| formula | symmetry | case | functional | remark | top zone-centre optical mode [cm⁻¹] | expt. |
|---|---|---|---|---|---|---|
| Hf-Mn-Ga compound Hf2Mn3Ga | R-3m, no. 166 | -0.5% (0001) biaxial strain | r2SCAN | without LO-TO splitting | 349 | - |
| CaAl2Si2-type Cd2BaAs2 | - | external pressure of 0.5 GPa | PBEsol | without LO-TO splitting | 168 | - |
| silver zirconium chloride (Ag2ZrCl6) | R-3, no. 148 | +2% (0001) biaxial strain | HSE06+D3(BJ) | without LO-TO splitting | 330 | - |
| Mg-Zn-Bi compound Mg2ZnBi2 | P3m1, no. 156 | - | PET-MAD-S 1.6 (machine-learned potential) | without LO-TO splitting | 255 | - |
| hexagonal ZnTe | P63mc, no. 186 | - | PBEsol | without LO-TO splitting | 183 | ZnTe (zinc blende, F-43m): highest zone-centre phonon = 177 cm⁻¹ (single crystal, 300 K, off-resonance Raman) |
| cesium silver rhodium chloride (Cs2AgRhCl6) | P-3m1, no. 164 | +2% biaxial (10-10) strain at constant perpendicular cell length | PBEsol | without LO-TO splitting | 314 | - |
| MgGa2Se4 | R-3m | - | HSE06+D3 | without LO-TO splitting | 334 | - |
| thallium cobalt chloride (TlCoCl3) | P63/mmc, no. 194 | -0.8% (10-10) biaxial strain | PET-OMat-S (machine-learned potential) | without LO-TO splitting | 255 | - |